Compound	Space group	System	Theory	Remark	Theoretical band gap [eV]	observed
SnSi3O8	P2/m	-	HISS	-	6.37	-
orthorhombic InB3AsBi3	#38	-	HSE06	-	0.15	-
monoclinic BiGaO3	#8	at 9 GPa	HISS	-	3.61	-
hexagonal Sc3IrGa2Al3	#189	-	SCAN	-	0.00	-
beta-GaSe	#194	[1-100] axis strained uniaxially by +0.75%	HSE06+D3	-	1.87	unstrained GaSe (P63/mmc): band gap = 1.98 eV (295 K, optical absorption)
monoclinic Ca5As8	#12	-	HSE06	-	1.20	-
thortveitite-type In2Si2O7	-	[010] axis strained uniaxially by -2.4%	r2SCANh	doubtful: the step to a band edge, which was taken from another method's bands, may not hold here	4.62	-
cubic Au2S	#224	[111] axis strained uniaxially by -0.8%	r2SCAN	-	2.43	-
Cs2TiCl4Br2	C2/m	on the lattice of Cs2HfCl4Br2	DD-RSH-CAM+SOC	-	4.93	-
RbAgC2	P4/mmm	-	optB88-vdW	-	2.64	-
LaPtI	P-3m1	+0.75% biaxial strain in the (0001) plane	M06-SX	-	1.35	-
trigonal CdBe7S5Se3	#156	-	sX-LDA	-	2.37	-
triclinic AgGaCl3Br	#1	-	r2SCAN+D3(BJ)-ATM	-	3.62	-
delafossite CuInO2	R-3m	+1% uniaxial strain along [0001]	r2SCANh	-	1.36	-
triclinic SO2	#1	-	N12-SX	-	4.51	-
trigonal HfZrTiMnAl3	#156	-	HSE06	doubtful	0.00	-